Simulation summary

r2SCAN meta-GGA predicts that K2Pb2O3 (potassium lead oxide) in I213, #199 has an electron effective mass for density of states calculations of 2.1 m_e, a conduction-band effective DOS at room temperature of 7.5e+19 cm⁻³, an energy of the next conduction band above the lowest one of 0.00 eV, a mh* of 0.34 m_e, a density of states effective mass of holes of 0.32 m_e and an effective density of states at the valence band edge at room temperature of 4.6e+18 cm⁻³. r2SCAN+rVV10 gives the Ba-Sr-Zn-Ga compound BaSrZnGa in R3m, #160 a width of the energy range where the principal components of Re ε differ in sign of 0.00 eV and an absorptive part ε2 of the interband dielectric function averaged from 800 to 2500 nm of 30. r2SCAN meta-GGA predicts that the Ag-Zn-In compound Ag2ZnIn in P4/mmm, #123 has a distance between the nearest silver and zinc atoms of 2.72 Å and a distance between the nearest silver and indium atoms of 2.99 Å. r2SCAN+U predicts that Co3CrO8 (cobalt chromium oxide) in Cc, #9 has a maximum local spin magnetic moment μ_spin within a sphere of 1.73 μ_B, a mean spin-splitting energy over the uppermost 1 eV of the occupied bands of 0.046 eV and an average spin splitting in the lowest 1 eV of unoccupied states of 0.090 eV. r2SCAN meta-GGA predicts that the Sc-Zn-Al compound Sc4Zn2Al5 in P2/m, #10 has a formation enthalpy of -0.41 eV/atom. r2SCAN meta-GGA predicts that K3Pt2O4 (potassium platinum oxide) in Cmcm, #63 has an electric field gradient Vzz at O of -7.44 ×10²¹ V/m², an O quadrupolar asymmetry parameter ηQ of 0.73, a magnitude of the O quadrupole coupling constant of 4.61 MHz and a highest nuclear quadrupole resonance frequency of oxygen of 1.27 MHz. r2SCAN meta-GGA predicts that the Ta-Ir-Cu compound TaIrCu in Imm2, #44 has an electronic DOS at the Fermi energy of 0.50 per eV per atom. r2SCAN meta-GGA gives Zn2Ga2O5 (zinc gallium oxide) in R3m, #160 a zinc 3d occupation number per atom of 9.9, an occupied Zn 3d band center relative to the valence band maximum of -4.25 eV, a gallium 4s occupation number per atom of 0.5, an occupied Ga 4s band center relative to the valence band maximum of -6.23 eV, a gallium 4p occupation number per atom of 0.7 and an occupied Ga 4p band center relative to the valence band maximum of -4.22 eV. r2SCAN meta-GGA gives the Pt-Ag compound Pt5Ag in P4/mmm, #123 a 400–700 nm absorption cross section per volume of a sphere in water in the small-particle limit of 13 μm²/μm³ and a 700–1350 nm absorption cross section per volume of a sphere in water in the small-particle limit of 2.3 μm²/μm³. r2SCAN+U predicts that CuFe2(PO4)3 in C2/c, #15 has a calculated E_gap of 0.00 eV. r2SCAN+rVV10 predicts that Ca(OH)I in C2/m has an energy separation ΔE to the next valence band of 0.25 eV. r2SCAN+rVV10 predicts that Cs2AgRhBr6 (cesium silver rhodium bromide) in Fm-3m, #225 has a distance between the nearest rhodium and bromine atoms of 2.52 Å, a distance between the nearest silver and bromine atoms of 2.78 Å and a distance between the nearest cesium and bromine atoms of 3.75 Å. r2SCAN meta-GGA gives Sr2MnS3 (strontium manganese sulfide) in Pnma, #62 a bulk modulus of 51 GPa. r2SCAN+U predicts that potassium chromite (KCrO2) in P63/mmc, #194 has a shear elastic modulus of 78.7 GPa, a tensile modulus of 196 GPa, a Poisson's ratio of 0.24, a ρ of 4.27 g/cc, a hydrostatic bulk modulus of 128 GPa and a universal anisotropy index (5G_V/GR + KV/KR − 6) of 0.25. r2SCAN meta-GGA predicts that CuZnSe2 (copper zinc selenide) in Cm, #8 has a copper 3d occupation number per atom of 9.6, an occupied Cu 3d band center relative to the Fermi level of -2.34 eV, a zinc 3d occupation number per atom of 10, an occupied Zn 3d band center relative to the Fermi level of -6.65 eV, a selenium 4p occupation number per atom of 4.9 and an occupied Se 4p band center relative to the Fermi level of -2.86 eV. r2SCAN meta-GGA gives LiMg2ScSe4 (lithium magnesium scandium selenide) in P2/m, #10 a scandium 3d occupation number per atom of 1.6, a selenium 4p occupation number per atom of 5.2 and an occupied Se 4p band center relative to the valence band maximum of -2.24 eV. r2SCAN+rVV10 predicts that KPbPS4 in P21/m, #11 has an electric field gradient Vzz at P of 0.86 ×10²¹ V/m² and a P quadrupolar asymmetry parameter ηQ of 0.18. r2SCAN meta-GGA predicts that EuV2O6 (europium vanadium oxide) in C2/m, #12 has a distance between the nearest vanadium and oxygen atoms of 1.63 Å and a distance between the nearest europium and oxygen atoms of 2.36 Å. r2SCAN meta-GGA predicts that the Ti-Pt-Ga compound TiPtGa in Cm, #8 has an E_hull of 22 meV per atom, an E_coh per atom of 5.29 eV/atom, a ρ of 10.18 g/cc and an energy of formation including the spin-orbit interaction of -0.885 eV/atom. r2SCAN meta-GGA predicts that the Mo-Rh-Pt compound MoRhPt in Imm2, #44 has a 400–700 nm absorption cross section per volume of a sphere in water in the small-particle limit of 6.1 μm²/μm³ and a 700–1350 nm absorption cross section per volume of a sphere in water in the small-particle limit of 2.6 μm²/μm³. r2SCAN+rVV10 predicts that Ba2BiMnS5 (barium bismuth manganese sulfide) in Cmc21, #36 has a hole mass along the a-axis of 4.7 m_e, a m*h,b of 10 m_e and a hole effective mass along [001] of 23 m_e. r2SCAN meta-GGA gives CaTiN2 in P4/nmm a volume per atom of 13.4 Å³ per atom. As measured, CaTiN2 (Pmmn) has a volume of 13.41 Å³/atom (293 K, diffraction). r2SCAN meta-GGA predicts that RbBi(SeO4)2 in P-3 has a distance between the nearest selenium and oxygen atoms of 1.62 Å, a distance between the nearest bismuth and oxygen atoms of 2.34 Å and a distance between the nearest rubidium and oxygen atoms of 3.14 Å. r2SCAN+rVV10 shifted to the HSE06 gap predicts that Sn2SiS4 in Cm has a calculated onset energy in excess of the band gap Eg of 0.99 eV, an optical absorption edge at 10 μm⁻¹ (direct transitions only) of 2.65 eV, an absorption coefficient at 589 nm from direct transitions of 0.00 per μm and an ideal solar cell efficiency for a 0.5 μm thick absorber with direct absorption only of 7.9 %. r2SCAN meta-GGA gives LiPd6Pt in Fm-3m a real part ε1 of the complex permittivity for 633 nm light of -16 and an absorptive part ε2 of the complex permittivity for 633 nm light of 12. r2SCAN meta-GGA gives the Hf-Ga compound Hf3Ga5 in Cmcm, #63 a maximum ρλ over the transport axes of 24.1 ×10⁻¹⁶ Ω m². r2SCAN+rVV10 predicts that La5Te5S in C2/m, #12 has an unscreened plasma frequency of 3.03 eV, a vF,rms of 5.11 ×10⁵ m/s, an electrical resistivity times electron MFP of 28.7 ×10⁻¹⁶ Ω m², a smallest intraband plasma frequency of 2.55 eV, a largest principal plasma frequency of 3.59 eV and a ρ0λ along the best axis of 22.5 ×10⁻¹⁶ Ω m². r2SCAN meta-GGA predicts that Ca2ScHfO6 (calcium scandium hafnium oxide) in P21/c, #14 has an average QTAIM charge of Ca of 1.60 e, an average QTAIM charge of Sc of 2.10 e, an average QTAIM charge of Hf of 2.66 e and an average QTAIM charge of O of -1.33 e. r2SCAN meta-GGA predicts that Ac3Ga5SnO14 (actinium gallium tin oxide) in P321, #150 has a distance between the nearest gallium and oxygen atoms of 1.81 Å, a distance between the nearest tin and oxygen atoms of 2.07 Å and a distance between the nearest actinium and oxygen atoms of 2.52 Å. r2SCAN+rVV10 shifted to the HSE06 gap predicts that Cs2PuCl6 in Fm-3m has a refractive index extrapolated to infinite wavelength of 1.72, a clamped-ion dielectric permittivity ε(∞) of 2.95, a RI at 589 nm of 1.75, an Abbe number of 35, an optical absorption edge at 1 μm⁻¹ (direct transitions only) of 3.50 eV and a calculated onset energy in excess of the band gap Eg of 0.35 eV. Experimentally, Cs2PuCl6 (P-3m1) has a refractive index of 1.699 (at 589 nm, least principal value). r2SCAN meta-GGA gives CaGa3CmO7 in P21, #4 a gallium 4s occupation number per atom of 0.5, an occupied Ga 4s band center relative to the valence band maximum of -5.51 eV, a gallium 4p occupation number per atom of 0.8, an occupied Ga 4p band center relative to the valence band maximum of -3.39 eV, a number of electrons in occupied 6d states per curium atom of 1.1 and an ε_6d − E_VBM (Cm, occupied states) of -2.72 eV. r2SCAN+rVV10 predicts that Ba3Sn2As4 in P21/c has a barium 5p occupation number per atom of 6.0, an occupied Ba 5p band center relative to the valence band maximum of -13.09 eV, a tin 5s occupation number per atom of 1.3, an occupied Sn 5s band center relative to the valence band maximum of -7.60 eV, a tin 5p occupation number per atom of 2.4 and an arsenic 4s occupation number per atom of 1.7.